With r2SCAN meta-GGA, we obtain for V3GaN (space group Cmcm, #63) a volume per atom of 11.8 A^3/atom.

With HSE06, with the vacuum from r2SCAN, we obtain for the (001) surface of LuTaO4 (space group I41/a) (against: SiC) an IP_HSE06 of 8.74 eV and a HSE06 electron affinity of 2.70 eV.

With r2SCAN+rVV10, we obtain for BaNdAgS3 (space group Cmcm) (remark: 4f levels left out) a calculated electronic band gap of 1.86 eV.

With r2SCAN meta-GGA, we obtain for SmPt2B2C (space group I4mm, #107) (remark: 4f moments left out) a magnetic moment of 0.00 μB/atom.

With r2SCAN meta-GGA, we obtain for Sm2Cu3Sn6 (space group I4mm) a volume per atom of 22.9 A^3/atom.

Calculations on F/Si(111) at +1% strain with HSE06 hybrid DFT yield an IE of 7.02 eV and an electron affinity of 5.96 eV.

With r2SCAN+rVV10, we obtain for monoclinic GaTe (space group C2/m) a magnetic moment of 0.00 μB/atom.

Calculations on PbBiVO5 (space group C2/m, #12) with r2SCAN meta-GGA yield a ΔE_f of -1.94 eV per atom.

Calculations on Re3Ga2 (space group P-3m1, #164) with r2SCAN meta-GGA yield a mass density of 15.45 g/cm^3, a cohesive energy per atom of 5.50 eV per atom and a density of states at the Fermi energy of 0.81 per eV per atom.

With VASP (PBEsol with hybrid band edges), we obtain for GaAs grown in a hydrogen ambient (10^0 bar, 900 °C, anion share 0.56) with Be at a doping level of 10^20.1 cm⁻³ (remark: in holes, at the solubility limit) a base-10 logarithm of the doping limit per cm³ of 20.16.

With r2SCAN meta-GGA, we obtain for the (101) AuO2 surface (space group P4_2/mnm, #136) a work function φ of 7.40 eV.

With r2SCAN meta-GGA, we obtain for InTaN2 (space group R-3m, #166) a magnetic moment of 0.00 μB/atom.

Measurements on ZnV2O6 (C2) find a density of 4350 kg/m³. With r2SCAN meta-GGA, we obtain for brannerite-type ZnV2O6 (space group C2/m, #12) a mass density of 4.36 g/cm^3, a signed distance to the hull of all other phases (positive above) of 4 meV atom⁻¹ and a cohesive energy per atom of 5.43 eV per atom.

Calculations on WS2 with 10^20.35 tantalum dopant atoms per cubic centimetre, synthesized at 1100 °C with the anion share set to 0.85 with our DFT code (r2SCAN) yield a log10 of the hole concentration in cm⁻³ of 20.35 and a dopant supersaturation of -0.336 eV.

Calculations on an AlGaP2 film of thickness 0.8 µm and doping density 1 × 10^16 cm^-3 with VASP (PBE) (remark: an upper limit) yield a log10 of the tunneling current density at breakdown of -20 A/cm².

Calculations on Cu2O grown in a hydrogen ambient (10^0 bar, 625 °C, anion share 1) with Mg at a doping level of 10^17.7 cm⁻³ with VASP (PBEsol) (remark: hydrogen from H2 or its compound with the anion, whichever gives it the lower chemical potential) yield a log10 of the hole concentration in cm⁻³ of 20.31.

Calculations on SrCdGeS4 (space group Ama2, #40) with r2SCAN meta-GGA yield a magnetic moment of 0.00 μB/atom.

Calculations on Sr2NiNbO6 (space group I4/m, #87) with r2SCAN meta-GGA yield a ΔE_f of -2.68 eV per atom.

Calculations on Cu2ZnSiTe4 (space group I-42m, #121) with HSE06+D3 yield a ΔE_f of -0.23 eV per atom.

Calculations on the (0001) surface of ScHf5As6Se12 (space group P31m) (another cut) with r2SCAN meta-GGA yield a surface energy of 0.07 J/m2.

Calculations on CeTaC2 (space group C2/m, #12) with r2SCAN, harmonic yield a min ω_opt(Γ) (r2SCAN, < 0 if imaginary) of 120 cm-1, a max. phonon frequency at q = 0 (r2SCAN, without NAC) of 678 cm-1, a lowest r2SCAN vibrational frequency among modes that double the unit cell (negative for an imaginary mode) of 83 cm-1, a softest unstable phonon frequency calculated with the r2SCAN functional (negative, or 0 if there is none) of 0 cm-1, a highest r2SCAN phonon frequency of 726 cm-1 and an average phonon frequency (r2SCAN) of 316 cm-1.

With r2SCAN meta-GGA, we obtain for the (221) B2 LuIr surface (space group Pm-3m, #221) a work function φ of 3.45 eV.

Calculations on BiCo3O6 (space group P1, #1) with r2SCAN+U yield a calculated electronic band gap of 0.34 eV.

Calculations on Cu2HfI6 (space group C2) with r2SCAN+rVV10 yield a magnetic moment of 0.00 μB/atom.

Calculations on delafossite LaCuO2 (space group R-3m) with r2SCAN+rVV10 yield a ΔE_f of -2.52 eV per atom.

Calculations on the (001) RaBaCuSi surface (space group Pmmn, #59) with r2SCAN meta-GGA yield a work function φ of 2.28 eV.

When Sr2V2O7 (P-1) is measured, the band gap is 2.97 eV (powder, UV-visible absorption edge). Calculations on triclinic Sr2V2O7 with HSE06 hybrid DFT yield a calculated electronic band gap of 5.05 eV.

Calculations on YOBr (space group R-3m, #166) with DD-r2SCANH with spin-orbit coupling yield a calculated electronic band gap of 5.94 eV.

Calculations on lithium-doped ZnO with a dopant concentration of 10^20.4 cm⁻³, annealed at 800 °C after growth at 1300 °C, an anion share of 1 and a hydrogen partial pressure of 10^0 bar with HSE (33% exact exchange) with charged-cell correction (remark: hydrogen from H2 or its compound with the anion, whichever gives it the lower chemical potential) yield an acceptor binding energy of 0.499 eV.

With r2SCAN meta-GGA, we obtain for RaBaH4 (space group Pmc2_1, #26) a ΔE_f of -0.58 eV per atom.

With HSE (32% exact exchange), we obtain for +1%-strained Al30Ga18N48 containing Ge as an impurity a mixing energy with respect to the strain-free binaries of 7 meV per cation.

With the study of a defect (r2SCAN+rVV10, against HSE06's band edges), we obtain for a H interstitial defect (H_i) in KZnSb (space group P-6m2, #187) a defect formation energy for a midgap Fermi level, minimized over the allowed atomic chemical potentials of 0.74 eV.